Computed values

We ran HSE on Zr2Ir3CuSi4 [P-4m2, tetragonal] (biaxially strained by +3% in the (001) plane, cell otherwise fixed) and found that its calculated electronic band gap is 0.0 eV.

When BaAg2CuF8 [I-4, tetragonal] (at p = 15 GPa) is calculated with HSE, the maximum local spin moment is 0.794 μB.

Experimentally, AsSe (P21/c) at ambient pressure has a volume of 26.65 Å³/atom (diffraction). We ran rev-vdW-DF2 on AsSe [C2/c, monoclinic] (at p = 4.5 GPa) and found that its cell volume per atom is 23 Å3/atom.

When SnPb5S3TeSe2 [Cm, monoclinic] is calculated with GGA-PBEsol, the E_f is -0.5 eV per atom.

We ran MACE-MPA-0 (machine-learned potential) on SnGeSi3 [C2/m, monoclinic] and found that its cell volume per atom is 24 Å3/atom.

We ran PBEsol+DMFT on rutile VO2 [P42/mnm, tetragonal] (+0.75% shear deformation between [110] and [001]) and found that its largest paramagnetic-state d-shell local moment at long times is 0.709 μB, its largest instantaneous d-shell moment m_inst is 1.595 μB and its mass enhancement m*/m is 2.050.

When Kr [P63/mmc, hexagonal] is calculated with r²SCAN+D3(BJ), the shear modulus (VRH average) is 1.90 GPa, the Young's modulus (Voigt–Reuss–Hill average) is 4.75 GPa, the E − E_fcc is 0.00 meV/atom and the isotropic Poisson ratio (VRH) is 0.249.

We ran GGA-PBEsol on Ta5Cr4 [I4/mmm, tetragonal] and found that its average DOS within approximately ±0.2 eV of the Fermi level is 0.913 states/eV per atom.